Crystal; Symmetry; System; Theory; Result; lab value
BiSbSeTe2; -; 2D slab, uniaxially strained by +3% along a shortest lattice vector; DFT (PBEsol); theoretical lowest direct bandgap 0.885 eV; -
ordered Ga0.5Al0.5N; P3m1; P3m1 atomic arrangement with 25% mixed pairs; DFT (PBE); "a-axis length 3.173 angstrom; lattice parameter c 10.28 angstrom; density 4.624 g/cc; mean distance to the closest neighbouring atom 1.925 angstrom"; -
NiO; R-3m; -; PET-OMat-S (machine-learned potential); volume 9.4 Å³ per atom; NiO (Fm-3m): volume = 9.11 Å³/atom (diffraction)
B2 FeCo; -; -; DFT (PBEsol); volume 11.0 Å³ per atom; volume = 11.66 Å³/atom (diffraction)